Simulation summary

Crystal & Symmetry & System & Functional & Remark & Result & measured \\
\hline
wurtzite InP & - & - & DFT-r2SCAN & - & heat of formation -0.37 eV/atom & InP (F-43m): formation enthalpy -88.7 kJ/mol, or -0.46 eV/atom (298 K) \\
Cs3C8 & R-3m & - & r2SCAN+rVV10 & - & volume 29.9 Å3/atom & - \\
GaAs, doped with 10^19.25 cm⁻³ Be, grown at 550 °C with anion share 0.52 and 10^−1 bar of hydrogen, annealed at 550 °C & - & - & HSE (33% exact exchange) defect energies in mass action & - & log₁₀(p/cm⁻³) 19.25; chemical-potential supersaturation -0.0721 eV & - \\
neutral VV center in 3C-SiC with three side C atoms under (+0.8, +0.8, 0)% strain & - & - & our DFT code (r2SCAN) & - & ZPL 1.108 eV; HR factor S 4.76; Stark dipole (z component) -14.4 D & - \\
Hf2ReAl & Fm-3m & - & r2SCAN+rVV10 & - & magnetic moment 0.00 μB per atom & - \\
PbBrCl & Pnma & - & r2SCAN+rVV10 & - & heat of formation -1.28 eV/atom & - \\
ThPa3As & I4/mmm & - & DFT-r2SCAN & - & magnetic moment 0.00 μB per atom & - \\
SrSm2S2F4 & P4/nmm & - & DFT-r2SCAN & 4f levels left out & theoretical bandgap 0.58 eV & - \\
Cd incorporated into Al15Ga15In6N36 & - & - & HSE06 multiphonon capture (equal parabolas, linear coupling) plus radiative capture & - & log₁₀ of the hole capture coefficient C_p -6.12 cm³/s & - \\
ZrTi4C5 & I4/m & - & DFT-r2SCAN & - & magnetic moment 0.00 μB per atom & - \\
Li2Al3SbO8 & R-3m & (11-23) slab & DFT-r2SCAN & may be polar & E_surf 1.81 J m⁻² & - \\
BaCd2Sb2 & P-3m1 & - & r2SCAN+rVV10 & - & heat of formation -0.68 eV/atom & - \\
Si:P (20 nm, 1×10²¹ cm⁻³) on Si:B (1×10¹⁸ cm⁻³) annealed 0.002 s at 1250 °C & - & - & VASP (r2SCAN) with the Fermi model & - & drive-in distance 12.0 nm; sheet resistivity 193 Ω/sq; junction abruptness 1.00 nm/decade; active dopant concentration at the surface 33.8 10¹⁹ cm⁻³ & - \\
La2GeI2 & P3m1 & - & r2SCAN+rVV10 & - & calculated density 5.37 g/cm3; cohesive energy (E_coh) 4.52 eV/atom & - \\
BPS4 & I-4 & - & GW (G₀W₀@r2SCAN) & - & theoretical bandgap 3.85 eV & BPS4 (alloy, Ibam): band gap 3.3 eV (UV-vis-NIR spectroscopy) \\
Ba2Ca2Ti2O7(O2) & Pc & - & DFT-r2SCAN & - & calculated density 4.74 g/cm3; formation energy with respect to competing phases 47 meV atom⁻¹; cohesive energy (E_coh) 5.97 eV/atom & - \\
FeTiTe & F-43m & compare: mixture & RPBE & - & V_0 (RPBE) 17.33 Å3/atom; formation energy computed using the RPBE functional -0.434 eV/atom & - \\
CaPr2Pt2 & R-3 & H in an interstitial position (H_i) & DFT-r2SCAN & 4f moments left out & binding energy E_b of one inserted H atom 0.83 eV; relaxation volume Ω_rel of an interstitial hydrogen atom -3.4 Å³; difference in total cell magnetic moment (with minus without one interstitial H atom) 0.00 μB & - \\
BaCuBi & P63/mmc & (0001) surface & DFT-r2SCAN & - & E_surf 0.77 J m⁻² & - \\
Al18Ga18N36 containing the Na–O defect complex & - & - & HSE06 configuration-coordinate curves (equal parabolas), with PBE+U band edges corrected to HSE06 & - & E_b (hole capture) 0.521 eV & - \\
GaIn3P4 on GaAs at +2.5% strain, cation first & - & - & our DFT code (PBE) & positive if it keeps its carrier in the second material & valence-band offset ΔE_v 0.423 eV; conduction band edge offset 0.290 eV & - \\
CaYGa2 & Pmmn & - & DFT-PBE & - & calculated density 4.41 g/cm3; formation energy with respect to competing phases 14 meV atom⁻¹; cohesive energy (E_coh) 3.39 eV/atom; electronic DOS g(E_F) 0.67 per eV per atom & - \\
20% WS2-alloyed MoS2:Nb (N_Nb = 10^17.5 cm⁻³, T_growth = 1025 °C, anion share = 0.7) & - & - & our DFT code (r2SCAN) & - & log₁₀(p/cm⁻³) 17.24; acceptor ionisation energy 0.100 eV; log10 dopant solubility [cm^-3] 20.77; chemical-potential supersaturation -1.43 eV & - \\
YNi2Si & Pnma & - & DFT-r2SCAN & - & volume 15.0 Å3/atom & - \\